With optB88-vdW, we obtain for InMgRh2 (P4/mmm) a V/N of 16 Å^3/atom. Calculations on IrSi2 (Pnnm) with DFT (PBEsol) yield a V/N of 15 Å^3/atom. With hybrid DFT (HSE06), we obtain for I4InLiNa2 (I4/mmm) a V/N of 35 Å^3/atom. Calculations on Y4Te3SeS3 (C2) with DFT (LDA) yield a V/N of 26 Å^3/atom. With r2SCAN+rVV10, we obtain for CsHO (Cmc2_1) a V/N of 18 Å^3/atom. With DFT (r2SCAN), we obtain for O9Sn2Sr3Ti (P-3m1) a V/N of 13 Å^3/atom. Calculations on monoclinic barium bismuth oxide (C2/m) (+1% biaxial strain in the (001) plane) with DFT (r2SCAN) yield a V/N of 17 Å^3/atom. Experiment gives unstrained BaBiO3 (C2/m) a volume of 16.42 Å³/atom (diffraction). Calculations on Ba3Sr4O7 (Immm) with rigid-ion Morse (force field) yield a V/N of 19 Å^3/atom. With vdW-DF-cx, we obtain for AuSi2P3 (Imm2) a V/N of 19 Å^3/atom. Calculations on CdCu2GeS3Se (Cm) with DFT (r2SCAN) yield a V/N of 21 Å^3/atom. Calculations on BaScLiSSe2 (Cmcm) (+2% biaxial strain in the (100) plane) with DFT (PBEsol) yield a V/N of 23 Å^3/atom. Calculations on CuPdZn2 (Pmmn) with hybrid DFT (HSE06) yield a V/N of 14 Å^3/atom. With SevenNet-l3i5 (machine-learned potential), we obtain for LaPb3 (R-3m) a V/N of 31 Å^3/atom. In the lab, LaPb3 (Pm-3m) shows a volume of 30.16 Å³/atom (diffraction). With HSEsol, we obtain for In2Te (C2/m) a V/N of 30 Å^3/atom. Calculations on AsIn4N2P (P3m1) with DFT (PBEsol) yield a V/N of 21 Å^3/atom. With hybrid DFT (HSE06), we obtain for Be3HgS2Se2 (Fmm2) a V/N of 18 Å^3/atom. Calculations on AcLuS3 (Cmcm) with hybrid DFT (HSE06) yield a V/N of 25 Å^3/atom. Calculations on PdSi2 (Fm-3m) with DFT (PBEsol) yield a V/N of 16 Å^3/atom. Calculations on monoclinic Ba2BiO6Sb with DFT (PBEsol) yield a V/N of 16 Å^3/atom. Experiment gives it a volume of 15.54 Å³/atom (diffraction). Calculations on Co2NiAl (P4/mmm) (-2% uniaxial strain along [110]) with HSE03 yield a V/N of 12 Å^3/atom. Calculations on KScSe2 (R-3m) with DFT (PBEsol) yield a V/N of 25 Å^3/atom. With DFT (r2SCAN), we obtain for Nb2Ta2CN3 (Pm) a V/N of 11 Å^3/atom. With DFT (r2SCAN), we obtain for D022 Pd3Ta (I4/mmm) (+1.5% biaxial strain in the (001) plane) a V/N of 15 Å^3/atom. As measured, unstrained Pd3Ta (I4/mmm) has a volume of 15.01 Å³/atom (diffraction). With AM05, we obtain for HgSe2Zn (R3m) a V/N of 26 Å^3/atom. With DFT (PBEsol), we obtain for CGeSi (P3m1) (at 12 GPa) a V/N of 13 Å^3/atom. With DFT (PBEsol), we obtain for CoNiPt2 (C2/m) a V/N of 13 Å^3/atom. With HSE12s, we obtain for V2MoCu (P4/mmm) a V/N of 13 Å^3/atom. With HSE06+D3(BJ), we obtain for NSe2O (P-1) (at 1 GPa) a V/N of 18 Å^3/atom. Calculations on ZrN (zirconium(III) nitride) (R3m) with DFT (r2SCAN) yield a V/N of 12 Å^3/atom. In experiments on ZrN (Fm-3m), the volume is 11.99 Å³/atom (diffraction). Calculations on CdMg2ZnSeTe3 (Amm2) with DFT (PBEsol) yield a V/N of 30 Å^3/atom. With DFT (PBEsol), we obtain for F6ScZr (Fm-3m) a V/N of 17 Å^3/atom. Calculations on CaInPt2Ti (I-4m2) with DFT (LDA) yield a V/N of 20 Å^3/atom.